Simulation summary

- P2S7 [P-1]: r2SCAN+rVV10 calculated band gap 2.03 eV
- Rb4SnCl6 [R-3c]: r2SCAN+rVV10 calculated band gap 3.93 eV
- AgSc5S8 [C2/m]: G0W0 with spin-orbit coupling calculated band gap 1.63 eV
- stannite Cu2SiTe4Zn [I-42m]: HSE06 with spin-orbit coupling calculated band gap 0.80 eV [experiment: band gap = 1.47 eV (tetragonal)]
- AsCl4Cs10S8Sb [Imm2]: HSEsol calculated band gap 3.44 eV
- Pb3S4Sr [Cmmm]: HSE06+D3 calculated band gap 1.05 eV
- MnNa2Se2 [Ibam]: HSE06 calculated band gap 2.93 eV
- Ni3Y2 [Cmce]: r2SCAN calculated band gap 0.00 eV
- Li2MgSiO4 [Pc]: r2SCAN calculated band gap 5.81 eV
- Mg2O8Ru3 [C2/m]: r2SCAN calculated band gap 0.27 eV
- CdMnSnO4 [P4122]: HSE06 calculated band gap 1.40 eV
- SSb4Te5 [Cm]: HSE06 with spin-orbit coupling calculated band gap 0.09 eV
- Zn5Se4S [R3m]: HSE06 calculated band gap 2.45 eV [experiment: ZnS0.2Se0.8 (P63mc): band gap = 2.84 eV (nanostructure, UV-vis absorption edge)]
- orthorhombic Bi2O5Si [Cmc2_1]: r2SCAN+D4 calculated band gap 3.33 eV
- RbAu2Sb2 [C2/m]: r2SCAN+rVV10 calculated band gap 0.00 eV
- Co5Ga2Mn [P4/mmm]: r2SCAN calculated band gap 0.00 eV